Simulation summary

When a sheet of HfSnTe3S (Pm) (2 layers) is calculated with LDA (remark: doubtful), the density of states N(E) averaged over approximately E_F ± 0.2 eV is 0.264 states/eV per atom. When MoTaS₄ (Pmmn, orthorhombic) is calculated with r2SCAN+D3(BJ), the lattice parameter a is 3.256 angstrom, the unit-cell edge length b is 12.18 angstrom and the cell length c is 5.645 angstrom. We ran PBEsol on Ni₂LaGe₂ (Fmmm, orthorhombic) and found that its volume per atom is 16.9 Å3/atom. When a bismuth-on-niobium substitution (next to 6 N) in Nb₂Ta₂CN₃ (P3m1, trigonal) (12.5% Bi doping) is calculated with PBE, the lattice parameter a is 3.006 angstrom, the cell length c is 11.64 angstrom, the mean dopant–neighbour distance over the 6 closest atoms is 2.448 angstrom and the relative change in volume per atom is 2.745 %. We ran rev-vdW-DF2 on Al₂GaBN₄ (Aem2, orthorhombic) (remark: doubtful: it includes the strain energy of another functional's geometry) and found that its ΔE_f is -1.13 eV per atom. When a neutral Fe-on-Ni antisite in NiFe (R-3m) (32-atom cell) is calculated with PBEsol, the average nearest-neighbor outward relaxation at the defect site is 0.009 angstrom and the largest displacement of a host atom is 0.020 angstrom. We ran LDA on BiVS4 (P-6m2) and found that its density of states N(E) averaged over approximately E_F ± 0.4 eV is 0.695 states/eV per atom, its spin polarization near the Fermi level is -11.19 % and its largest local magnetic moment (spin contribution) is 0.689 μB. When a two-dimensional (2D) nanosheet of ordered BiBr₀.₅I₂.₅ is calculated with PBE+D3(BJ) (remark: doubtful), the ionization potential is 6.56 eV. We ran PBE on a (110) slab of ordered PbS₀.₅Se₀.₅ (P4/mmm, tetragonal) (d_slab = 9.0 Å) and found that its ionization potential is 4.16 eV. We ran HSE06@PBE on a (001) slab of trirutile Ta₂MgO₆ (d_slab = 4.6 Å) and found that its theoretical electronic band gap is 3.65 eV. In experiments on bulk Ta2MgO6 (P42/mnm), the band gap is 4.28 eV (absorption edge in optical transmission). We ran PBE on a (101̄0) slab of NiAs-type MgTe (P6₃/mmc, hexagonal) (d_slab = 7.3 Å) and found that its E_surf is 0.36 J m-2. When a (101̄1) slab of Ni₂Fe₃ (R3̄m, rhombohedral) (d_slab = 9.9 Å) is calculated with PBE (remark: doubtful: it includes the strain energy of another functional's geometry), the E_surf is 2.26 J m-2. We ran LDA on Ta₂ScYO₈ (P2, monoclinic) and found that its density is 7.443 g/cc, its avg. NN distance r_NN is 1.953 angstrom, its lattice parameter a is 4.964 angstrom, its unit-cell edge length b is 5.482 angstrom, its cell length c is 5.129 angstrom and its angle β between the conventional lattice vectors a and c is 94.49 deg. When ordered Sb₂Te₁.₅Se₁.₅ (P1, triclinic) is calculated with LDA, the lattice parameter a is 4.129 angstrom, the unit-cell edge length b is 7.120 angstrom and the cell length c is 9.927 angstrom. We ran HSE06+D3(BJ) on a thin (110)-oriented layer of ZnS (film thickness ~10 Å) and found that its theoretical minimum direct band gap is 3.661 eV. We ran rSCAN on Mo₃NbSe₈ (Pmm2, orthorhombic) and found that its density of states N(E) averaged over approximately E_F ± 0.4 eV is 0.259 states/eV per atom.